Calculated properties

Ga4AlIn3O12 in #146 | MACE-MPA-0 (machine-learned potential) | bulk modulus 178 GPa
RhRu2 in #164 | PW91 | density of states within about 0.2 eV of the Fermi level 1.061 states/eV per atom | mean Fermi velocity 5.192 10⁵ m/s
auricupride (AuCu3), (111) face, 10.9 Å thick | DFT (PBE) | mean distance to the nearest neighbour 2.640 Å | distance between the film's outermost nuclei 8.852 Å | shortest distance between two atoms 2.602 Å
ordered Cd0.5Zn0.5Te in #115, Sb dopant on a Cd site, 1/8 substitution | PBE+D3 (remark: doubtful) | net spin moment of the cell 0.244 μB | largest spin moment on one atom 0.050 μB
RbCd2Hg2As3 in #115 | LAK | computed band gap 0.00 eV
Mg4CdZnO6 in #10, neutral missing Mg atom (site 2 of 2), 24-atom host supercell, chemical potentials taken from the elemental phases | r²SCAN+rVV10 (remark: doubtful: it includes the strain energy of another functional's geometry) | formation energy 8.24 eV
Ag | RPBE | density of states within about 0.2 eV of the Fermi level 0.283 states/eV per atom | mean Fermi velocity 13.76 10⁵ m/s
rock-salt LaAs in #225 | r2SCAN meta-GGA | volume 29.8 Å³ per atom [lab value: volume = 29.09 Å³/atom (diffraction)]
ordered Al0.25Ga0.75N in #215 | DFT-LDA | energy of mixing from GaN and AlN in the F-43m structure 1.277 meV/atom
(001) rock-salt AlN surface, 6.1 Å thick | DFT (PBE) | surface energy 1.33 J/m²
(001) Ni3In2Sb2 surface in #12, 9.9 Å thick | r2SCAN meta-GGA | mean distance to the nearest neighbour 2.520 Å | distance between the film's outermost nuclei 7.921 Å | shortest distance between two atoms 2.448 Å
1T-TaS2 in P-3m1 | rev-vdW-DF2 | density of states within about 0.2 eV of the Fermi level 0.493 states/eV per atom | mean Fermi velocity 5.328 10⁵ m/s
Mg4SnSiO8 in F-43m | r²SCAN+D3(BJ)-ATM (remark: doubtful) | hole mass (harmonic mean over directions) 3.517 m_e
ScAg2, (001) thin film, approximately 14 Å thick | DFT (PBEsol) | work function 4.52 eV
Fe6PtGe in P4/mmm | DFT (PBE) | net magnetic moment 1.85 μB per atom
ZrGeO4 in #14 | rigid-ion Morse (force field) | bulk modulus 290 GPa [lab value: ZrGeO4 (I41/a): bulk modulus = 238 GPa (high-pressure angle-dispersive powder X-ray diffraction)]
KInTe2 in #140, Ti dopant on an In site, 1/8 substitution | DFT-LDA | net spin moment of the cell 0.927 μB | largest spin moment on one atom 0.863 μB
Nb5Se4 in #87, neutral interstitial Nb, 27-atom host supercell, Se-rich regime | DFT (PBEsol) | formation energy 4.06 eV
(101) body-centered tetragonal C surface, 4.3 Å slab, dangling bonds saturated with H | DFT (PBE) (remark: doubtful: it includes the strain energy of another functional's geometry) | surface energy relative to the bulk and H2 molecules -0.658 J/m²
wurtzite GaN in P63mc, (10-10) surface, 8.4 Å film | PBE+D3(BJ) | computed smallest direct gap 1.533 eV [lab value: bulk GaN (2H, P63mc): band gap = 3.4 eV]
ordered HgTe0.25Se0.75 in #215 | PET-OMAD-S (machine-learned potential) | formation energy -0.18 eV per atom
CoCu2 in I4/mmm, (100) surface, 3.7 Å film | DFT (PBE) | density of states within about 0.2 eV of the Fermi level 0.645 states/eV per atom | spin polarisation near the Fermi level -49.94 % | largest spin moment on one atom 1.888 μB
WMoSe3Te in Pmn21 | PBE+D3(BJ) | formation energy -0.50 eV per atom
(11-20) Cd3S2Se surface in #164, 3.9 Å thick | r2SCAN meta-GGA | ionization potential 5.55 eV